First-principles data

crystal	symmetry	system	lab value	theory	remark	result
tetragonal InGa2P2As	#119	at 1.5 GPa	-	GFN1-xTB (tight binding)	-	cell volume per atom 23.2 Å³ per atom
trigonal Ti2CuAl9	#164	-	-	r2SCAN+SOC	-	cell volume per atom 15.3 Å³ per atom
rhombohedral LiBiSSe	#160	-	-	r²SCAN	-	effective mass of electrons 0.25 m_e
Zr4WCr	P4/mmm	on the lattice of Ta4WCr	-	BLYP	doubtful	net spin moment 0.12 μ_B/atom
tetragonal Al3PAs2	#119	-0.8% biaxial strain in the (110) plane	-	PET-OMat-S+D3(BJ) (machine-learned potential)	-	cell volume per atom 21.7 Å³ per atom
B5N3Sb2	Imm2	-	-	HSE06	-	calculated E_g 0.00 eV
hexagonal TaPdS2	#187	-	-	PBEsol	-	DOS near E_F (about ±0.2 eV) 0.501 states/eV per atom; Fermi-surface average of v_F 3.655 10⁵ m/s; polycrystalline shear modulus in the Voigt-Reuss-Hill approximation 51.46 GPa; Hill Young's modulus E_H 136.2 GPa; elastic stiffness c11 178.6 GPa; elastic stiffness c12 54.25 GPa
tetragonal Ag2CdPbTe4	#121	-	-	PBEsol	without LO-TO splitting	highest optical phonon frequency at Γ 147 cm-1
ZrTe	P4/nmm	+1.2% biaxial strain in the (001) plane	unstrained ZrTe (P-6m2): volume = 23.63 Å³/atom (diffraction)	rVV10	-	cell volume per atom 26.8 Å³ per atom
cubic Ir2CuTa	#225	-	-	RPA@r2SCAN	-	ΔH_f -0.43 eV/atom
cubic Ba2CrSbO6	#225	+1.5% biaxial strain in the (111) plane, other dimensions held	-	PET-OMat-S (machine-learned potential)	-	elastic strain energy 6.286 meV per atom; mean in-plane stress σ_∥ (positive = tensile) 4.733 GPa
monoclinic ordered CaHf0.5Zr0.5SbP	#10	-	-	PET-MAD-S 1.6 (machine-learned potential)	-	cell volume per atom 24.6 Å³ per atom
SnSi6C	P-42m	-1.2% biaxial strain in the (001) plane	-	r²SCAN	-	lattice strain Δd/d_0 of the (001) planes 0.978 %
tetragonal VTa2W3	#123	on the lattice of TiTa2W3	-	LDA (VWN)	-	DOS near E_F (about ±0.2 eV) 0.829 states/eV per atom
cubic ordered Ge0.125Si0.875	#215	-1.2% uniaxial strain along [111]	-	GFN1-xTB (tight binding)	-	elastic strain energy 1.375 meV per atom; uniaxial stress (tension positive) -1.648 GPa
tetragonal CaAg2Ge2	#139	-	-	HISS	-	calculated E_g 0.00 eV